First-principles data

Formula	Space group	Case	Method	Remark	Result	observed
Mg2Cd2S3Se	P3m1	on the lattice of Mg2Zn2S3Se	GGA-PBEsol	-	avg. NN distance r$_{NN}$ 2.397 Å; mean distance d$_{avg}$ of the 4 nearest atoms from the Cd site 2.460 Å	-
tetragonal LaSiGeNbO$_{8}$	I$\bar{4}$m2	-	DFT-LDA	-	electron effective mass 2.56 m0	-
hexagonal TlBi$_{2}$	P6/mmm	-	DFT-LDA	-	V/N 29.5 Å^3/atom	-
orthorhombic LiMnO$_{2}$	Fddd	-	PBE+U	-	highest spin moment of any atom 3.810 Bohr magnetons	LiMnO2 (Pmmn): ordered moment 3.69 μB (for Mn, at 11 K, by neutron diffraction, on a powder)
rhombohedral PbTi$_{2}$SnO$_{6}$	R32	-	GGA-PBE	-	hole effective mass (harmonic mean over directions) 0.496 m0	-
NbMo2Se4	C2/m	+3% uniaxial strain along [001]	GGA-PBEsol	-	longest center-to-vertex distance in the Se coordination polyhedron 2.753 Å; avg. transverse strain ε$_{T}$ -0.911 %	-
GaAlAsSb	P3m1	+5.4% shear strain between [1-100] and [0001]	PET-OMAD-S (machine-learned potential)	-	strain energy 6.131 meV per atom; shear stress 1.396 GPa	-
trigonal InScN$_{2}$	P3m1	+2% axial strain in the [1$\bar{1}$00] direction	GGA-PBEsol	-	avg. transverse strain ε$_{T}$ -0.805 %	-
rhombohedral LaNdH$_{6}$	R$\bar{3}$m	-3% axial strain in the [11$\bar{2}$0] direction	GGA-PBE	doubtful	near-Fermi-level density of states (DOS, window half-width ≈ 0.2 eV) 0.164 states/eV per atom; spin polarisation in the vicinity of the Fermi level 85.55 %	-
tetragonal Ru$_{4}$HfZrSi$_{4}$	P4/mmm	-	WC	-	V/N 15.3 Å^3/atom	-
rhombohedral Ta$_{3}$V$_{8}$W	R3m	biaxial ε$_{∥}$ = +2.4%, (0001) plane	GGA-PBE	-	lattice parameter along the a axis 5.138 Å; unit-cell parameter c 23.97 Å; ρ$_{calc}$ 10.31 g/cm³; avg. NN distance r$_{NN}$ 2.621 Å; distance from vanadium to the closest atom in its first coordination shell 2.474 Å; longest center-to-vertex distance in the V coordination polyhedron 2.575 Å	-
hexagonal Hg	P6/mmm	-0.8% axial strain in the [0001] direction	r2SCAN meta-GGA	-	strain energy 0.246 meV per atom; uniaxial normal stress (compression negative) -0.194 GPa; average band velocity magnitude at E$_{F}$ 10.68 10⁵ m/s	-
ZrSSe	P3m1	-	PBE+D3(BJ)	-	bulk modulus B$_{0}$ 36 GPa	-
Sn2Ge2SSe3	Pm	+0.8% biaxial strain in the (001) plane	rev-vdW-DF2	-	V/N 25.1 Å^3/atom	-
Ruddlesden–Popper Li$_{2}$SrTa$_{2}$O$_{7}$	I4/mmm	-1.5% axial strain in the [001] direction	r2SCAN meta-GGA	-	V/N 11.8 Å^3/atom	unstrained Li2SrTa2O7 (I4/mmm): volume 11.83 Å³/atom (diffraction)
rhombohedral Mg$_{2}$HfGeO$_{6}$	R3	-	r2SCAN0	-	computed electronic band gap 7.27 eV	-
rhombohedral MgCaO$_{2}$	R$\bar{3}$m	biaxial ε$_{∥}$ = -1%, (11$\bar{2}$0) plane	rigid-ion Morse (force field)	-	V/N 11.4 Å^3/atom	-
rhombohedral AlB$_{2}$N$_{3}$	R32	at a pressure of 1 GPa	r2SCAN+rVV10	-	V/N 9.7 Å^3/atom	-
trigonal GaAl$_{7}$N$_{8}$	P3m1	at a pressure of 4.5 GPa	PBE0@PBE	-	computed electronic band gap 5.54 eV	-
HfPtGe2	Pmn21	+2% biaxial strain in the (001) plane	r2SCAN meta-GGA	-	lattice parameter along the a axis 3.880 Å; b-axis length 5.917 Å; unit-cell parameter c 6.327 Å; ρ$_{calc}$ 11.86 g/cm³; avg. NN distance r$_{NN}$ 2.626 Å; distance from germanium to the closest atom in its first coordination shell 2.579 Å	-
trigonal InGa$_{3}$Se$_{2}$S$_{2}$	P3m1	-	optB88-vdW	-	bulk modulus B$_{0}$ 31 GPa	-
orthorhombic Hg$_{3}$SeTe$_{2}$	Imm2	-	SevenNet-0 (machine-learned potential)	-	V/N 35.0 Å^3/atom	-
MgLa4P4O	P-43m	-	MACE-MPA-0 (machine-learned potential)	-	modulus of rigidity (Hill average) 34.94 GPa; Hill-averaged Young's modulus 89.49 GPa; single-crystal elastic constant C11 90.50 GPa; single-crystal elastic constant C12 56.78 GPa; single-crystal elastic constant C44 56.65 GPa	-
In2AlPAs2	Imm2	+4.5% shear strain between [010] and [001]	optB86b-vdW	-	electron effective mass 0.05 m0	-